As2 Mg4 O1 [I4/mmm]
functional: LDA
bulk modulus: 85 GPa

Mg3 Pd6 Ti1 Zr2 [Immm]
functional: r²SCAN
mean distance from Ti to its 8 nearest neighbours: 2.719 Å

Mg1 O2 Zn1 [Pmmn], +3% biaxial strain in the (100) plane
functional: r²SCAN
lattice constant a: 2.951 Å
lattice constant b: 4.359 Å
lattice constant c: 6.168 Å
density: 5.093 g/cm³
mean distance to the nearest neighbour: 2.121 Å
shortest distance from Mg to its first shell of neighbours: 2.109 Å

Cd1 Cu2 S2 Sn1 Te2 [Fmm2], at 2 GPa
functional: r²SCAN
lattice constant a: 8.263 Å
lattice constant b: 8.290 Å
lattice constant c: 11.52 Å
density: 5.703 g/cm³
mean distance to the nearest neighbour: 2.423 Å
shortest distance from Sn to its first shell of neighbours: 2.476 Å

C1 Hf2 Zr2 [P-3m1]
functional: r²SCAN
density of states within about 0.2 eV of the Fermi level: 0.628 states/eV per atom

Mg2GeO4 [Fd-3m], at 9 GPa
functional: PET-OMat-S (machine-learned potential)
lowest optical phonon at the zone centre (negative if imaginary): 208.8 cm⁻¹
mean lattice thermal conductivity at 300 K: 43.76 W/(m K)
mean lattice thermal conductivity at 300 K with a single isotope of each element: 46.48 W/(m K)

SrF2 (strontium fluoride) [P4_2/mnm]
functional: PET-OMat-S (machine-learned potential)
volume: 20.1 Å³ per atom
measured: SrF2 (Fm-3m): volume = 16.26 Å³/atom (diffraction)

ZrTiPd [P4/nmm], +1.6% biaxial strain in the (001) plane
functional: r²SCAN
volume: 18.1 Å³ per atom

VW3 [I4/mmm]
functional: r²SCAN
volume: 15.2 Å³ per atom

Mg1 Nb1 Ni1 Zn1 [F-43m]
functional: SevenNet-l3i5 (machine-learned potential)
formation energy: -0.01 eV per atom

Fe1 Ni1 Pt2 [P4/mmm], -1.5% uniaxial strain along [001]
functional: r²SCAN
remark: without LO-TO splitting
highest zone-center phonon frequency: 235 cm⁻¹

stannite Cu2HgGeS4
functional: PET-OMAD-S (machine-learned potential)
mean lattice thermal conductivity at 300 K: 1.662 W/(m K)
lattice thermal conductivity across the c axis at 300 K: 1.846 W/(m K)
lattice thermal conductivity along the c axis at 300 K: 1.293 W/(m K)
mean lattice thermal conductivity at 300 K with a single isotope of each element: 1.674 W/(m K)

Ca3 Mo1 O6 [R-3]
functional: HSE06
calculated band gap: 4.11 eV

Al2 Ga4 N4 P1 Sb1 [Cm], -1.5% biaxial strain in the (100) plane
functional: LDA
calculated band gap: 0.00 eV

Cu1 Mg1 Sr2 [P4mm]
functional: r²SCAN
remark: doubtful
resistivity at 300 K: 24.2 μΩ cm

H2 K2 Te1 [C2/c]
functional: PBEsol+SOC
remark: doubtful
mean electron effective mass: 0.48 electron masses

Ag1 Cl4 In1 [I-4], at 1.5 GPa
functional: LDA
volume: 23.8 Å³ per atom

Ir1 Mo4 Nb2 Pt1 [Pmmm]
functional: r²SCAN
lattice constant a: 5.022 Å
lattice constant b: 5.029 Å
lattice constant c: 5.055 Å
density: 12.45 g/cm³
mean distance to the nearest neighbour: 2.565 Å

As1 F5 K2 [I4mm]
functional: rSCAN
formation energy: -2.65 eV per atom

Mo3S4SeTe [Cm]
functional: revTPSS
remark: doubtful: it includes the strain energy of another functional's geometry
formation energy: -0.76 eV per atom

As1 Rh1 Ti1 [F-43m]
functional: PET-OMat-S (machine-learned potential)
longitudinal speed of sound in a polycrystal: 5.212 km/s
transverse speed of sound in a polycrystal: 2.540 km/s
elastic Debye temperature: 329.9 K

Br1 I2 Mg3 P1 [Pm]
functional: r2SCAN+SOC
formation energy: -1.18 eV per atom

NbWMo4 [Cmm2]
functional: r²SCAN
lowest optical phonon at the zone centre (negative if imaginary): 68.37 cm⁻¹

Cr2 S3 Se1 [P3m1], at 2 GPa
functional: LDA+U
remark: without LO-TO splitting
highest zone-center phonon frequency: 521 cm⁻¹